Relaxed structures from a DFT study of Ni on Al's site in MgAl2O4 (Fd-3m)

They can include metastable forms and reference structures, such as a clean host or a free molecule. Learned potentials proposed many of the starting structures, and made any amorphous part.

A periodic cell (Al23Mg12NiO48, charge -1, atomic moments summing to 1.9 μB), relaxed in r2SCAN with forces of up to 0.13 eV/Å left:
84
Lattice="-8.0847 -4.0424 4.0424 -4.0424 4.0424 8.0847 -4.0424 8.0847 -4.0424" pbc="T T T"
Al -4.022 6.063 -2.016
Al -6.059 8.082 -2.015
O -5.951 6.177 -1.91
O -9.971 3.945 -0.123
O -4.16 6.194 -0.087
O -5.965 7.977 -0.105
Al -2.017 2.021 -0.001
Al -8.07 4.042 -0.012
Al -6.062 6.064 -0.001
O -3.932 1.908 0.111
O -6.157 4.15 0.104
O -7.963 5.933 0.087
Mg -7.089 1.012 1.01
Mg -11.129 5.014 0.996
Mg -7.078 9.095 1.026
O -3.934 0.109 1.914
O -10.182 1.947 1.943
O -2.131 1.912 1.914
O -7.96 4.14 1.888
O -6.172 5.95 1.909
Al -10.105 0.019 2.022
Al -4.04 2.021 2.021
Al -6.063 4.045 2.014
Al -8.101 6.064 2.017
O -8.241 7.929 1.998
Al -10.103 8.065 2.021
O -8.177 -0.117 2.149
O -5.95 2.13 2.128
O -4.146 3.934 2.127
O -10.026 6.139 2.099
O -12.247 3.945 2.153
Mg -5.05 -1.012 3.049
Mg -9.079 3.072 3.046
Mg -5.068 7.075 3.037
O -8.193 -1.926 3.931
O -9.975 -0.117 3.948
O -4.149 2.134 3.93
O -5.947 3.934 3.931
O -8.238 6.05 3.888
O -10.122 7.929 3.884
Al -8.083 0 4.042
Al -6.064 2.021 4.043
Al -4.038 4.042 4.04
Al -10.108 6.064 4.025
Ni -8.082 8.085 4.043
O -6.191 0.118 4.135
Al -12.137 4.043 4.053
O -7.972 1.927 4.153
O -10.236 4.141 4.165
O -12.037 5.935 4.163
O -6.042 8.24 4.201
O -7.927 10.12 4.198
Mg -11.115 1.012 5.036
Mg -7.075 5.064 5.049
Mg -11.098 9.095 5.047
O -7.988 0.117 5.935
O -3.93 4.151 5.949
O -6.174 1.913 5.95
O -12.02 4.152 5.968
O -10.215 5.951 5.952
Al -8.082 2.02 6.061
Al -10.11 4.045 6.062
Al -12.125 6.064 6.063
Al -14.14 8.082 6.064
O -7.924 8.241 6.087
O -9.997 2.13 6.176
O -8.193 3.934 6.178
O -14.035 6.177 6.174
O -5.948 6.171 6.176
O -12.23 7.976 6.158
Mg -9.077 -1.012 7.074
Mg -5.047 3.021 7.078
Mg -9.087 7.074 7.059
O -8.194 2.134 7.976
O -9.998 3.934 7.978
O -12.213 6.192 7.964
Al -10.104 2.021 8.085
Al -8.085 4.042 8.087
Al -14.142 6.063 8.102
O -10.21 0.109 8.19
O -12.014 1.908 8.192
O -6.176 4.15 8.196
O -10.21 1.912 9.994
Al -12.126 2.022 10.107

A periodic cell (Al23Mg12NiO48, charge +1), relaxed in r2SCAN with forces of up to 0.16 eV/Å left:
84
Lattice="-8.0847 -4.0424 4.0424 -4.0424 4.0424 8.0847 -4.0424 8.0847 -4.0424" pbc="T T T"
Al -4.038 6.083 -2.002
O -5.939 6.178 -1.905
O -10.001 3.934 -0.098
O -4.141 6.168 -0.108
O -5.942 7.98 -0.104
Al -2.017 2.026 0.007
Al -8.081 4.048 0.006
Al -6.057 6.068 0.005
O -3.926 1.919 0.11
O -6.175 4.157 0.114
O -7.975 5.972 0.119
Mg -7.054 1.012 1.016
Mg -11.11 5.078 1.018
Mg -7.051 9.118 1.008
O -3.924 0.115 1.912
O -10.221 1.905 1.907
O -2.126 1.916 1.914
O -7.976 4.161 1.928
O -6.177 5.958 1.915
Al -10.086 0.002 2.042
Al -2.018 0.009 2.022
Al -4.037 2.026 2.026
Al -6.055 4.042 2.03
Al -8.078 6.055 2.013
O -8.194 -0.1 2.125
O -5.949 2.136 2.137
O -12.225 3.934 2.127
O -4.151 3.937 2.141
O -9.979 6.191 2.148
O -8.182 7.986 2.165
Mg -5.05 -1.003 3.021
Mg -9.09 3.018 3.038
Mg -5.043 7.062 3.019
O -8.191 -1.896 3.937
O -10.002 -0.099 3.934
O -4.15 2.133 3.942
O -5.954 3.938 3.94
O -8.183 6.209 3.943
O -9.958 7.986 3.945
Al -8.08 0.004 4.047
Al -6.058 2.027 4.045
Al -12.121 4.048 4.047
Al -10.113 6.055 4.05
Al -4.039 4.047 4.05
Ni -8.078 8.091 4.053
O -6.156 0.109 4.163
O -7.968 1.904 4.159
O -10.199 4.162 4.151
O -12.007 5.972 4.153
O -6.197 8.197 4.154
O -7.973 9.972 4.156
Mg -11.111 1.012 5.074
Mg -7.052 5.054 5.075
Mg -11.118 9.117 5.075
O -7.974 8.197 5.932
O -7.965 0.109 5.971
O -6.168 1.906 5.959
O -12.013 4.157 5.953
O -3.931 4.156 5.965
O -10.213 5.958 5.951
Al -6.073 0.008 6.054
Al -8.083 2.026 6.07
Al -10.098 4.042 6.072
Al -12.122 6.068 6.07
O -9.99 2.136 6.179
O -8.187 3.938 6.173
O -14.032 6.178 6.189
O -5.95 6.189 6.178
O -12.232 7.98 6.185
Mg -9.105 -1.003 7.078
Mg -5.065 3.038 7.063
Mg -9.108 7.062 7.085
O -8.185 2.133 7.978
O -9.987 3.936 7.976
O -12.236 6.167 7.987
Al -10.101 2.026 8.09
Al -8.078 4.047 8.088
Al -14.13 6.082 8.091
O -10.215 0.115 8.203
O -12.017 1.919 8.201
O -6.163 4.156 8.197
O -10.213 1.915 10.001
Al -10.105 0.009 10.109
Al -12.121 2.025 10.11

A periodic cell (Al23Mg12NiO48, charge -3), relaxed in r2SCAN with forces of up to 0.12 eV/Å left:
84
Lattice="-8.0847 -4.0424 4.0424 -4.0424 4.0424 8.0847 -4.0424 8.0847 -4.0424" pbc="T T T"
Al -4.025 6.065 -1.992
Al -6.073 8.095 -1.975
O -6 6.242 -1.818
O -9.885 3.982 -0.157
Al -2.018 2.013 -0.01
Al -8.022 4.055 -0.05
Al -6.073 6.09 0.032
O -4.186 6.229 -0.036
O -5.991 8.015 -0.05
O -3.941 1.899 0.108
O -6.117 4.157 0.095
O -7.942 5.907 0.07
Mg -7.115 0.998 1.005
Mg -11.157 4.903 0.954
Mg -7.121 9.106 1.093
O -7.927 4.105 1.836
O -8.297 7.841 1.834
O -3.954 0.116 1.918
O -2.138 1.917 1.92
O -6.17 5.945 1.922
O -10.125 1.974 1.986
Al -4.043 2.021 2.015
Al -6.057 4.05 1.992
Al -8.123 6.048 2.025
O -10.064 6.057 2.04
Al -10.103 8.036 1.985
O -5.95 2.127 2.107
O -4.137 3.929 2.117
O -8.161 -0.15 2.156
O -12.28 3.974 2.214
Mg -5.039 -1.029 3.077
Mg -9.061 3.144 3.05
Mg -5.095 7.086 3.062
O -8.289 5.861 3.829
O -10.301 7.781 3.806
O -8.194 -1.97 3.921
O -4.156 2.132 3.92
O -5.945 3.937 3.902
O -9.944 -0.151 3.968
Al -8.092 -0.014 4.023
Al -6.09 2.019 4.006
Al -4.04 4.028 4.037
Al -10.093 5.998 3.987
Ni -8.786 8.866 4.019
O -6.227 0.117 4.086
O -8.006 1.929 4.111
Al -12.171 4.046 4.09
O -10.284 4.094 4.186
O -12.057 5.901 4.177
O -5.924 8.295 4.233
O -7.762 10.41 4.272
Mg -11.118 0.996 4.984
Mg -7.09 5.06 5.029
Mg -10.999 9.134 5.006
O -6.236 1.96 5.847
O -8.007 0.118 5.895
O -3.932 4.129 5.945
O -10.2 5.93 5.946
Al -8.096 2.015 6.03
O -12.025 4.152 6.005
Al -12.103 6.075 6.047
Al -10.128 4.037 6.065
O -12.183 7.987 6.11
Al -14.111 8.076 6.061
O -10.011 2.116 6.168
O -8.211 3.929 6.176
O -14.008 6.189 6.173
O -5.953 6.154 6.165
O -7.853 8.292 6.262
Mg -9.071 7.086 7.02
Mg -9.038 -1.019 7.076
Mg -5.092 2.957 7.09
O -12.151 6.221 7.936
O -8.205 2.129 7.963
O -10.005 3.921 7.983
Al -10.101 2.007 8.078
Al -8.088 4.032 8.086
Al -14.074 6.064 8.126
O -10.207 0.097 8.181
O -12.012 1.892 8.187
O -6.19 4.158 8.205
O -10.207 1.903 9.984
Al -12.132 2 10.106
Al -14.156 4.079 10.078

A periodic cell (Al23Mg12NiO48, charge -2, atomic moments summing to 1 μB), relaxed in r2SCAN:
84
Lattice="-8.0847 -4.0424 4.0424 -4.0424 4.0424 8.0847 -4.0424 8.0847 -4.0424" pbc="T T T"
Al -4.003 6.122 -2.01
Al -6.069 8.091 -1.997
O -5.951 6.197 -1.919
O -9.893 4.007 -0.159
Al -8.031 4.043 -0.052
O -4.185 6.202 -0.066
O -6.004 7.977 -0.075
Al -2.026 2.032 -0.009
Al -6.061 6.064 -0.001
O -3.939 1.914 0.104
O -6.12 4.151 0.074
O -7.937 5.925 0.067
Mg -7.096 1.025 1.007
Mg -11.17 4.924 0.955
Mg -7.108 9.082 1.074
O -7.924 4.078 1.811
O -3.941 0.112 1.915
O -2.143 1.92 1.912
O -6.172 5.93 1.917
Al -10.108 0.07 2.019
O -10.135 1.994 1.988
Al -4.04 2.021 2.02
Al -6.054 4.036 1.996
Al -8.121 6.006 2.01
O -8.256 7.856 1.977
Al -10.101 8.015 2.023
O -5.937 2.122 2.13
O -4.14 3.93 2.128
O -10.073 6.091 2.054
O -8.172 -0.112 2.153
O -12.284 4.007 2.231
Mg -5.046 -1.024 3.057
Mg -9.038 3.162 3.087
Mg -5.114 7.09 3.065
O -8.325 5.697 3.799
O -8.204 -1.934 3.921
O -4.142 2.129 3.937
O -5.934 3.918 3.932
O -10.148 7.856 3.868
O -9.971 -0.112 3.954
Al -8.082 0.001 4.042
Al -4.036 4.044 4.039
Al -10.114 6.005 4.005
Ni -8.083 8.085 4.042
O -6.194 0.111 4.13
Al -6.055 2.01 4.051
Al -12.178 4.041 4.093
O -7.962 1.935 4.163
O -10.316 4.078 4.202
O -12.058 5.924 4.187
O -6.017 8.314 4.216
O -7.84 10.473 4.286
Mg -11.118 1.023 5.028
Mg -7.078 5.05 5.046
Mg -11.052 9.08 5.018
O -7.993 0.112 5.932
O -3.931 4.165 5.937
O -6.161 1.895 5.964
O -12.049 4.152 6.004
O -10.207 5.928 5.953
Al -8.075 2.011 6.069
Al -10.127 4.035 6.071
Al -12.125 6.064 6.063
O -12.201 7.976 6.122
Al -14.123 8.093 6.056
O -7.91 8.314 6.108
O -9.996 2.121 6.188
O -8.192 3.919 6.19
O -14.043 6.199 6.174
O -5.961 6.191 6.163
Mg -9.058 7.088 7.01
Mg -9.069 -1.025 7.078
Mg -5.044 3.035 7.082
O -12.192 6.203 7.94
O -8.187 2.127 7.983
O -9.999 3.93 7.986
Al -10.104 2.021 8.084
Al -8.087 4.042 8.088
Al -14.136 6.122 8.122
O -10.209 0.112 8.184
O -12.021 1.916 8.185
O -6.189 4.166 8.195
O -10.211 1.922 9.981
Al -12.132 2.031 10.099

A periodic cell (Al23Mg12NiO48, atomic moments summing to 1 μB), relaxed in r2SCAN with forces of up to 0.17 eV/Å left:
84
Lattice="-8.0847 -4.0424 4.0424 -4.0424 4.0424 8.0847 -4.0424 8.0847 -4.0424" pbc="T T T"
Al -4.034 6.056 -2.015
O -5.947 6.165 -1.915
O -9.997 3.92 -0.106
O -4.151 6.168 -0.109
O -5.959 7.968 -0.113
Al -2.02 2.018 -0.004
Al -8.081 4.044 -0.001
Al -6.063 6.062 -0.002
O -3.933 1.912 0.104
O -6.168 4.155 0.11
O -7.976 5.956 0.106
Mg -7.073 1.007 1.011
Mg -11.118 5.043 1.006
Mg -7.065 9.098 1.017
O -3.935 0.107 1.907
O -10.212 1.921 1.922
O -2.132 1.907 1.908
O -7.971 4.161 1.917
O -6.179 5.958 1.911
Al -2.024 -0.005 2.017
Al -4.042 2.019 2.02
Al -6.061 4.044 2.022
Al -8.092 6.069 2.013
O -8.171 -0.117 2.146
O -5.952 2.132 2.132
O -12.24 3.921 2.122
O -4.15 3.932 2.133
O -9.998 6.161 2.118
O -8.216 7.971 2.119
Mg -5.059 -1.008 3.031
Mg -9.093 3.038 3.033
Mg -5.037 7.061 3.025
O -8.195 -1.918 3.935
O -9.998 -0.114 3.923
O -4.152 2.127 3.936
O -5.954 3.936 3.934
O -8.212 6.192 3.927
O -10.124 7.948 3.898
Al -8.085 -0.002 4.041
Al -6.066 2.02 4.043
Al -12.13 4.037 4.04
Al -4.039 4.037 4.046
Al -10.136 6.079 4.032
Ni -8.082 8.083 4.039
O -7.975 1.914 4.146
O -10.215 4.162 4.144
O -12.041 5.935 4.148
O -6.172 0.109 4.158
O -6.041 8.22 4.183
O -7.957 9.975 4.155
Mg -11.11 1.004 5.051
Mg -7.069 5.067 5.053
Mg -11.132 9.105 5.057
O -7.997 0.112 5.935
O -12.013 4.147 5.948
O -10.222 5.957 5.944
O -6.182 1.91 5.952
O -3.93 4.141 5.961
O -7.953 8.196 5.963
Al -6.087 -0.003 6.072
Al -8.09 2.023 6.056
Al -10.107 4.046 6.056
Al -12.127 6.061 6.062
Al -14.147 8.078 6.067
O -9.999 2.134 6.168
O -8.197 3.94 6.163
O -14.032 6.167 6.18
O -5.944 6.171 6.171
O -12.24 7.976 6.176
Mg -9.095 -1.01 7.071
Mg -5.059 3.014 7.07
Mg -9.103 7.068 7.065
O -8.2 2.138 7.968
O -9.998 3.934 7.969
O -12.211 6.189 7.976
Al -10.106 2.019 8.083
Al -8.088 4.044 8.078
Al -14.116 6.045 8.092
O -10.214 0.105 8.197
O -12.012 1.901 8.198
O -6.173 4.145 8.19
O -10.212 1.904 9.998
Al -12.121 2.015 10.11
Al -14.123 4.042 10.094

A periodic cell (Al23Mg12NiO48, atomic moments summing to 2.9 μB), relaxed in r2SCAN:
84
Lattice="-8.0847 -4.0424 4.0424 -4.0424 4.0424 8.0847 -4.0424 8.0847 -4.0424" pbc="T T T"
Al -4.028 6.073 -2.001
Al -6.06 8.084 -2.021
O -5.943 6.171 -1.914
O -9.986 3.937 -0.111
O -4.152 6.182 -0.093
O -5.957 7.973 -0.111
Al -2.019 2.023 0.001
Al -8.075 4.042 -0.008
Al -6.061 6.064 0
O -3.93 1.91 0.111
O -6.166 4.154 0.11
O -7.971 5.945 0.093
Mg -7.072 1.009 1.013
Mg -11.123 5.04 1.002
Mg -7.067 9.101 1.005
O -3.93 0.108 1.911
O -10.2 1.925 1.924
O -2.13 1.91 1.912
O -7.972 4.148 1.902
O -6.18 5.956 1.913
Al -10.091 0.01 2.036
Al -4.04 2.021 2.021
Al -6.063 4.043 2.021
Al -8.095 6.054 2
O -8.184 -0.11 2.139
O -5.95 2.133 2.13
O -12.236 3.937 2.14
O -4.151 3.935 2.131
O -10.007 6.16 2.117
O -8.223 7.952 2.051
Mg -5.053 -1.009 3.031
Mg -9.085 3.045 3.04
Mg -5.046 7.068 3.025
O -8.194 -1.917 3.93
O -9.985 -0.11 3.943
O -4.15 2.133 3.931
O -5.951 3.932 3.933
O -8.21 6.113 3.912
O -10.068 7.955 3.904
Al -8.082 0 4.042
Al -6.062 2.02 4.041
Al -12.132 4.043 4.049
Al -4.04 4.042 4.041
Al -10.123 6.053 4.028
Ni -8.083 8.085 4.042
O -6.18 0.11 4.141
O -7.971 1.917 4.154
O -10.222 4.148 4.153
O -12.031 5.947 4.154
O -6.098 8.215 4.18
O -7.955 10.057 4.173
Mg -11.112 1.009 5.053
Mg -7.063 5.048 5.062
Mg -11.12 9.102 5.06
O -7.981 0.11 5.945
O -10.21 5.957 5.944
Al -6.074 -0.01 6.048
O -6.171 1.907 5.953
O -12.014 4.155 5.959
O -3.932 4.153 5.953
O -7.942 8.218 6.034
Al -8.083 2.019 6.063
Al -10.104 4.043 6.062
Al -12.125 6.064 6.063
Al -14.147 8.084 6.064
O -9.994 2.133 6.175
O -8.191 3.932 6.174
O -14.04 6.17 6.183
O -5.952 6.178 6.173
O -12.236 7.972 6.168
Mg -9.094 -1.009 7.071
Mg -5.06 3.037 7.065
Mg -9.098 7.069 7.08
O -8.193 2.132 7.975
O -9.994 3.935 7.974
O -12.219 6.18 7.973
Al -10.104 2.021 8.084
Al -8.083 4.042 8.086
Al -14.127 6.074 8.098
O -10.214 0.108 8.195
O -12.014 1.91 8.194
O -6.172 4.153 8.193
O -10.213 1.91 9.994
Al -12.124 2.023 10.106

A periodic cell (Al51Mg26NiO104, charge -1, atomic moments summing to 1.9 μB), relaxed in r2SCAN:
182
Lattice="12.1271 4.0424 0 4.0424 0 12.1271 0 -12.1271 4.0424" pbc="T T T"
Al 6.059 2.017 0.002
Mg 9.085 1.013 1.014
O 1.913 -2.123 1.917
O 9.991 -2.132 1.911
O 4.156 0.084 1.882
O 12.235 0.122 1.918
Al 2.022 -4.036 2.025
Al 8.083 -2.022 2.022
Al 6.058 0.002 2.018
Al 12.126 2.026 2.028
O 3.935 -4.148 2.134
O 6.176 -1.912 2.132
O 7.973 -0.112 2.133
O 10.209 2.128 2.131
Mg 7.077 -5.05 3.038
Mg 3.033 -0.993 3.036
Mg 11.111 -1.005 3.024
O 6.177 -8.195 3.935
O 12.007 -5.958 3.918
O 3.933 -5.95 3.933
O 2.131 -4.15 3.931
O 10.208 -4.153 3.917
O 7.975 -1.912 3.933
O 6.173 -0.111 3.934
O 12.004 2.124 3.937
Al 8.084 -8.085 4.045
Al 2.017 -6.068 4.04
Al 10.104 -6.065 4.037
Al 4.042 -4.041 4.046
Al 12.119 -4.038 4.028
Al 6.062 -2.018 4.043
Al 8.079 0 4.045
Al 10.096 2.019 4.042
O 4.156 -10.244 4.125
O 1.883 -7.97 4.124
O 12.229 -2.12 4.142
O 9.996 -7.978 4.151
O 8.197 -6.175 4.151
O 5.954 -3.927 4.153
O 4.151 -2.128 4.151
O 1.88 0.084 4.159
O 9.991 0.108 4.151
O 8.19 1.907 4.154
Mg 0.987 -11.139 5.03
Mg 9.105 -3.028 5.047
Mg 5.048 -7.078 5.064
Mg 5.048 1.022 5.051
Mg 13.138 1.012 5.051
O 5.954 -10.221 5.949
O 1.907 -6.174 5.945
O 10 -6.174 5.949
O 12.21 -3.929 5.922
O 3.881 -8.246 6.037
O 8.195 -7.976 5.951
O 4.152 -3.93 5.953
O 5.954 -2.129 5.952
O 8.195 0.108 5.956
O 9.994 1.906 5.954
Al 4.02 -10.113 6.056
O 2.096 -10.031 6.138
Al 2.013 -8.107 6.055
Al 10.1 -8.086 6.066
Al 8.086 -6.06 6.067
Al 6.069 -4.043 6.068
Al 4.043 -2.021 6.064
Al 12.131 -2.025 6.057
Al 10.106 0 6.063
Al 14.143 4.042 6.059
O 12.005 -8.201 6.174
O 6.18 -5.948 6.172
O 7.985 -4.145 6.16
O 2.131 -1.914 6.175
O 10.218 -1.906 6.172
O 3.933 -0.113 6.174
O 12.018 -0.108 6.171
Mg 7.062 -9.091 7.08
Mg 3.037 -5.065 7.076
Mg 11.13 -5.055 7.072
Mg 7.074 -1.012 7.075
O 3.881 -10.134 7.924
O 1.993 -8.247 7.923
O 10.201 -8.202 7.979
O 8.002 -5.926 7.968
O 6.205 -4.127 7.969
O 3.934 -1.914 7.976
O 12.022 -1.907 7.973
O 10.221 -0.107 7.975
Al 2.013 -10.114 8.064
Ni 4.042 -8.085 8.087
Al 12.113 -8.093 8.093
Al 6.072 -6.057 8.106
Al 8.099 -4.035 8.077
Al 10.116 -2.018 8.084
Al 4.043 -0.001 8.081
Al 12.133 0 8.081
Al 14.15 2.018 8.084
O 6.092 -7.923 8.248
O 12.209 -6.202 8.201
O 4.204 -6.036 8.246
O 10.01 -3.925 8.19
O 8.208 -2.124 8.19
O 5.954 0.108 8.196
O 14.04 0.111 8.193
O 12.237 1.912 8.194
Mg 9.081 -7.073 9.097
Mg 5.052 -3.049 9.091
Mg 13.15 -3.036 9.09
Mg 9.101 1.005 9.103
O 12.227 -7.983 10.009
O 14.031 -6.179 9.997
O 5.989 -6.138 10.032
O 8.207 -3.926 9.995
O 10.003 -2.128 9.996
O 4.149 0.106 9.993
O 12.24 0.112 9.993
O 14.036 1.912 9.995
Al 8.081 -10.102 10.113
Al 6.071 -8.063 10.115
O 4.204 -7.923 10.135
Al 4.065 -6.056 10.114
Al 12.125 -6.068 10.102
Al 10.112 -4.042 10.102
Al 8.086 -2.025 10.099
Al 6.063 -0.006 10.102
Al 14.154 -0.001 10.109
Al 12.129 2.022 10.105
O 6.178 -9.996 10.224
O 8.002 -8.199 10.248
O 10.212 -5.953 10.22
O 12.017 -4.151 10.217
O 3.929 -4.126 10.244
O 6.172 -1.919 10.21
O 14.258 -1.906 10.221
O 7.977 -0.122 10.208
O 10.221 2.132 10.216
Mg 3.036 -9.092 11.105
Mg 11.107 -9.1 11.122
Mg 7.098 -5.03 11.14
Mg 11.128 -1.013 11.112
Mg 15.158 3.027 11.114
O 7.983 -10.007 12.028
O 6.202 -8.199 12.046
O 14.258 -8.2 12.016
O 12.014 -5.952 12.018
O 3.928 -5.925 12.044
O 10.216 -4.149 12.018
O 7.978 -1.92 12.008
O 6.17 -0.121 12.007
O 14.246 -0.102 12.025
O 12.017 2.131 12.015
Al 6.068 -10.102 12.129
Al 8.093 -8.089 12.141
Al 10.107 -6.063 12.132
Al 4.038 -4.033 12.136
Al 12.128 -4.042 12.124
Al 6.064 -2.021 12.127
Al 14.153 -2.017 12.125
Al 8.09 -0.009 12.118
O 4.151 -10.22 12.237
O 5.957 -3.922 12.247
O 14.035 -3.933 12.234
O 4.15 -2.123 12.246
O 12.237 -2.131 12.239
O 10.009 0.102 12.229
O 10.004 -7.975 12.252
O 8.204 -6.169 12.252
Mg 5.055 -7.073 13.127
Mg 13.135 -7.078 13.13
Mg 9.097 -3.027 13.141
O 5.953 -10.222 14.041
O 10.002 -6.17 14.046
O 12.233 -3.933 14.036
Al 4.04 -10.107 14.141
O 8.202 -7.976 14.052
Al 14.145 -4.045 14.139
O 3.925 -8.194 14.244
Al 10.109 -8.082 14.158
Al 8.087 -6.063 14.156
O 12.021 -8.194 14.26
O 14.252 -5.958 14.25
O 6.174 -5.947 14.255
Mg 7.072 -9.096 15.17

A periodic cell (Al51Mg26NiO104, charge +1), relaxed in r2SCAN with forces of up to 0.10 eV/Å left:
182
Lattice="12.1271 4.0424 0 4.0424 0 12.1271 0 -12.1271 4.0424" pbc="T T T"
Mg 9.102 1.007 1.007
O 1.91 -2.135 1.91
O 9.999 -2.13 1.912
O 4.147 0.116 1.923
O 12.237 0.105 1.91
Al 2.022 -4.044 2.023
Al 8.085 -2.019 2.02
Al 6.066 -0.005 2.022
Al 12.127 2.019 2.019
O 3.933 -4.154 2.133
O 6.172 -1.91 2.131
O 7.975 -0.106 2.131
O 10.216 2.131 2.131
Mg 7.076 -5.052 3.027
Mg 3.032 -1.025 3.032
Mg 11.118 -1.012 3.037
O 6.17 -8.197 3.934
O 3.933 -5.957 3.936
O 12.017 -5.952 3.936
O 2.132 -4.155 3.937
O 10.214 -4.153 3.938
O 7.974 -1.911 3.932
O 6.171 -0.108 3.932
O 12.021 2.132 3.93
Al 8.085 -8.086 4.042
Al 2.023 -6.062 4.039
Al 10.102 -6.065 4.042
Al 4.044 -4.043 4.042
Al 12.122 -4.045 4.041
Al 6.065 -2.024 4.043
Al 8.087 -0.001 4.042
Al 10.109 2.021 4.042
O 1.923 0.116 4.146
O 4.147 -10.205 4.159
O 1.922 -7.98 4.158
O 9.994 -7.974 4.154
O 8.189 -6.174 4.155
O 5.956 -3.937 4.155
O 4.154 -2.135 4.155
O 12.241 -2.138 4.157
O 9.997 0.111 4.154
O 8.193 1.914 4.153
Mg 5.073 -7.056 5.046
Mg 1.012 -11.114 5.055
Mg 9.09 -3.033 5.055
Mg 5.072 1.004 5.071
Mg 13.137 1.011 5.052
O 5.941 -10.215 5.956
Al 4.042 -10.122 6.048
Al 2.005 -8.085 6.047
O 8.19 -7.975 5.956
O 1.913 -6.187 5.956
O 9.992 -6.175 5.955
O 4.154 -3.936 5.957
O 12.242 -3.937 5.965
O 5.954 -2.132 5.956
O 8.192 0.112 5.953
O 9.998 1.914 5.954
Al 10.106 -8.087 6.062
Al 8.087 -6.065 6.062
Al 6.064 -4.038 6.063
Al 4.043 -2.021 6.064
Al 12.122 -2.019 6.065
Al 2.022 -0.004 6.065
Al 10.107 0 6.064
Al 8.091 2.019 6.062
O 2.139 -9.988 6.181
O 3.938 -8.19 6.199
O 12.02 -8.193 6.174
O 6.171 -5.955 6.188
O 7.972 -4.155 6.183
O 2.131 -1.911 6.171
O 10.215 -1.914 6.173
O 3.932 -0.106 6.17
O 12.021 -0.113 6.174
Mg 7.081 -9.116 7.056
Mg 11.104 -5.053 7.074
Mg 3.013 -5.046 7.057
Mg 7.076 -1.011 7.075
O 3.937 -9.97 7.979
O 2.156 -8.19 7.98
O 10.22 -8.194 7.973
O 7.969 -5.965 7.981
O 6.161 -4.157 7.982
O 3.931 -1.907 7.973
O 12.019 -1.914 7.974
O 10.215 -0.111 7.974
Al 2.005 -10.122 8.084
Ni 4.042 -8.085 8.084
Al 12.126 -8.088 8.081
Al 6.08 -6.047 8.086
Al 8.085 -4.038 8.089
Al 10.103 -2.02 8.085
Al 4.041 0.002 8.086
Al 12.125 0.002 8.085
Al 14.148 2.025 8.085
O 5.929 -7.979 8.191
O 4.148 -6.199 8.191
O 12.243 -6.162 8.189
O 9.992 -3.933 8.197
O 8.191 -2.132 8.198
O 5.954 0.113 8.19
O 14.042 0.109 8.196
O 12.239 1.911 8.195
Mg 9.108 -7.074 9.096
Mg 5.053 -3.017 9.097
Mg 13.131 -3.011 9.114
Mg 9.095 1.013 9.09
O 4.147 -7.979 9.971
O 12.24 -7.971 9.988
O 5.946 -6.182 9.989
O 14.041 -6.171 9.982
O 8.191 -3.933 9.996
O 9.996 -2.131 9.996
O 4.152 0.112 9.995
O 12.239 0.107 9.997
O 14.041 1.912 9.996
Al 6.08 -8.085 10.122
Al 12.125 -6.062 10.108
Al 4.043 -6.047 10.122
Al 10.105 -4.04 10.108
Al 8.086 -2.018 10.109
Al 6.063 0.003 10.105
Al 14.147 0.006 10.105
Al 12.127 2.02 10.107
O 6.172 -9.983 10.213
O 7.97 -8.19 10.205
O 10.22 -5.951 10.214
O 3.939 -4.157 10.205
O 12.022 -4.152 10.213
O 6.175 -1.906 10.218
O 14.272 -1.912 10.214
O 7.975 -0.104 10.217
O 10.214 2.13 10.216
Mg 3.012 -9.112 11.123
Mg 11.123 -9.094 11.114
Mg 7.072 -5.054 11.115
Mg 11.111 -1.007 11.12
Mg 15.159 3.035 11.118
O 7.972 -9.988 12.013
O 6.163 -8.189 12.012
O 14.257 -8.189 12.014
O 3.938 -5.964 12.011
O 12.023 -5.952 12.015
O 10.218 -4.152 12.016
O 7.975 -1.91 12.02
O 6.175 -0.106 12.019
O 14.267 -0.113 12.013
O 12.016 2.129 12.02
Al 6.063 -10.108 12.131
Al 8.09 -8.081 12.128
Al 10.109 -6.062 12.127
Al 4.046 -4.039 12.131
Al 12.127 -4.04 12.128
Al 6.064 -2.021 12.128
Al 14.147 -2.02 12.132
Al 8.082 -0.003 12.124
Al 10.109 2.021 12.122
O 4.152 -10.211 12.234
O 9.997 -7.974 12.231
O 8.195 -6.174 12.233
O 5.953 -3.935 12.236
O 14.042 -3.929 12.235
O 4.153 -2.132 12.235
O 12.239 -2.128 12.234
O 9.988 0.114 12.241
Mg 5.053 -7.074 13.149
Mg 13.136 -7.075 13.142
Mg 9.096 -3.034 13.137
O 5.952 -10.213 14.036
O 8.194 -7.974 14.033
O 9.997 -6.175 14.037
O 12.239 -3.93 14.037
Al 10.107 -8.086 14.145
Al 8.087 -6.063 14.147
Al 4.04 -10.106 14.15
Al 14.148 -4.041 14.152
O 3.934 -8.195 14.264
O 12.016 -8.197 14.26
O 6.175 -5.956 14.261
O 14.258 -5.952 14.259
Mg 7.075 -9.095 15.148
